| Formula | Space group | Method | Atomic volume [A^3/atom] | observed |
|---|---|---|---|---|
| CuMnO2 | C2/m | HSE06+D3 | 11.3 | volume 11.38 Å³/atom (diffraction) |
| alpha-TiAu | - | MACE-MPA-0 (a learned potential that was trained on PBE), at its own relaxed structure and not DFT's | 16.8 | TiAu (Pm-3m): volume 17.23 Å³/atom (diffraction) |
| SrCrO4 | P21/c | vdW-DF2 | 15.3 | volume 14.26 Å³/atom (diffraction) |
| CsCuS6 | P-1 | vdW-DF3-opt2 | 24.5 | volume 25.24 Å³/atom (diffraction) |
| mcconnellite (cuprous chromite) | - | DFT-PBEsol | 10.4 | volume 10.91 Å³/atom (diffraction) |
| Sn4As3 | R-3m | MS2 | 25.2 | volume 24.76 Å³/atom (diffraction) |
| B2 ScAl | Pm-3m | vdW-DF2 | 19.8 | - |
| ScOs2 | P63/mmc | BEEF-vdW | 16.8 | - |
| CoGa2O4 (cobalt gallate) | Imma | MS2 | 10.3 | - |
| zircon-type yttrium arsenate | I41/amd | MS2 | 13.1 | volume 12.40 Å³/atom (diffraction) |
| ottemannite tin sesquisulfide | - | PET-OMATPES (a learned potential that was trained on r2SCAN), at its own relaxed structure and not DFT's | 24.9 | volume 23.28 Å³/atom (diffraction) |
| Tl3AsSe3 (thallium arsenic selenide) | R3m | DFT-r2SCAN | 30.1 | volume 28.50 Å³/atom (diffraction) |
| BiTeI (bismuth telluroiodide) | P3m1 | DFT-r2SCAN | 40.6 | - |
| matlockite-type SrClF | P4/nmm | r2SCANh | 19.7 | volume 19.74 Å³/atom (diffraction) |
| Heusler Rh2MnGe | - | PET-OMATPES (a learned potential that was trained on r2SCAN), at its own relaxed structure and not DFT's | 13.8 | - |
| wurtzite cadmium sulfide | P63mc | DFT (LDA) | 23.9 | volume 25.12 Å³/atom (diffraction) |